DFT results

1. Mo4Mn9As (P63/mmc): DFT (PBE) average volume per atom 14.6 Å3/atom
2. Zn5SSe2Te2 (R3m, #160), -1.2% uniaxial strain along [11-20]: Stillinger-Weber (force field) average volume per atom 24.5 Å3/atom
3. ordered Sc0.5In0.5N (R-3m, #166), +2.4% biaxial strain in the (0001) plane: PET-OMat-S (machine-learned potential) average volume per atom 12.7 Å3/atom
4. InGa2AsSb2 (I-4m2): DFT-LDA average volume per atom 27.7 Å3/atom
5. Ga8Se5S3 (P3m1), -4.5% biaxial strain in the (0001) plane: PBE+D3(BJ) average volume per atom 21.8 Å3/atom
6. ordered Sn1.5Ge1.5N4 (R3, #146): revPBE+D3(BJ) average volume per atom 13.1 Å3/atom
7. CaGa2ZrO6 (I-42m), at 5 GPa: rev-vdW-DF2 average volume per atom 10.7 Å3/atom
8. Ti6AlSiC4 (P-6m2), +1% biaxial strain in the (0001) plane: PET-OMat-S (machine-learned potential) average volume per atom 12.6 Å3/atom
9. Hf2CSi (Imm2, #44): DFT (PBEsol) average volume per atom 14.3 Å3/atom
10. MnFe4Pd2Ni3 (P4mm, #99), +1.5% uniaxial strain along [100]: PET-OMat-S (machine-learned potential) average volume per atom 12.5 Å3/atom
11. AuPd3In4 (P3m1): DFT (PBEsol) average volume per atom 18.9 Å3/atom
12. LiF (Fm-3m): DFT (PBE) average volume per atom 8.4 Å3/atom; vs experiment: volume = 8.17 Å³/atom (diffraction)
13. TiSi2-type TiGe2, +0.75% uniaxial strain along [010]: DFT (PBEsol) average volume per atom 15.6 Å3/atom; vs experiment: unstrained TiGe2 (Fddd): volume = 15.97 Å³/atom (diffraction)
14. HfSi2C3 (Cmc21): DFT (PBEsol) average volume per atom 11.7 Å3/atom
15. Pd2Au (Cmcm, #63), at 4 GPa: EAM (force field) average volume per atom 15.1 Å3/atom
16. ordered NbAs0.25P0.75 (C2, #5): MACE-MPA-0 (machine-learned potential) average volume per atom 16.0 Å3/atom
17. ordered Cd0.5Zn0.5S (P3m1, #156): PET-OMAD-S (machine-learned potential) average volume per atom 21.9 Å3/atom
18. Ga2AlAs3 (Imm2, #44): GFN1-xTB (tight binding) average volume per atom 23.2 Å3/atom
19. B2 CsCl: r2SCAN meta-GGA average volume per atom 35.5 Å3/atom; vs experiment: volume = 35.04 Å³/atom (diffraction)
20. Ti4TaNb2Al9 (Pmmm, #47), +3% biaxial strain in the (010) plane: PET-OMat-S (machine-learned potential) average volume per atom 17.0 Å3/atom
21. MgZnNF (P-6m2, #187), -3% biaxial strain in the (0001) plane: DFT (PBEsol) average volume per atom 11.4 Å3/atom
22. 2H-SnS2 (P-3m1, #164), at 4.5 GPa: PET-MAD-S 1.6+D3(BJ) (machine-learned potential) average volume per atom 20.8 Å3/atom
23. hexagonal Gd2O3 (P-3m1): SevenNet-l3i5+D3(BJ) (machine-learned potential) average volume per atom 14.1 Å3/atom; vs experiment: Gd2O3 (Ia-3): volume = 15.80 Å³/atom (293 K, diffraction)
24. ordered Cd0.25Hg0.75I2 (P-42m, #111): PET-OMat-S+D3(BJ) (machine-learned potential) average volume per atom 40.2 Å3/atom
25. delta-WN (P-6m2, #187): r2SCAN meta-GGA average volume per atom 10.2 Å3/atom; vs experiment: volume = 10.23 Å³/atom (diffraction)
26. Ge5Si6C5 (Cm, #8), at 12 GPa: MACE-MPA-0 (machine-learned potential) (remark: doubtful: it relaxed to a cell whose proportions differ from the given one's by over 8%) average volume per atom 13.2 Å3/atom
27. Mg6PdSb (Amm2, #38): r2SCAN meta-GGA average volume per atom 21.1 Å3/atom
28. Ag (Im-3m, #229): DFT (PBEsol) average volume per atom 16.8 Å3/atom; vs experiment: Ag (Fm-3m): volume = 17.05 Å³/atom (293 K, diffraction)
29. SrMgCl4 (P4/mmm, #123): PET-OMat-S (machine-learned potential) average volume per atom 25.2 Å3/atom
30. nevskite (BiSe), +0.8% biaxial strain in the (0001) plane: GFN1-xTB (tight binding) average volume per atom 26.8 Å3/atom; vs experiment: unstrained BiSe (Fm-3m): volume = 26.87 Å³/atom (diffraction)
31. HfGeO4 (Cmmm, #65), -1.5% biaxial strain in the (001) plane: SevenNet-l3i5 (machine-learned potential) average volume per atom 11.0 Å3/atom; vs experiment: unstrained HfGeO4 (I41/a): volume = 10.34 Å³/atom (diffraction)
32. Ti3Se2O4 (C2, #5), +1.5% biaxial strain in the (001) plane: PET-OMat-S (machine-learned potential) average volume per atom 25.8 Å3/atom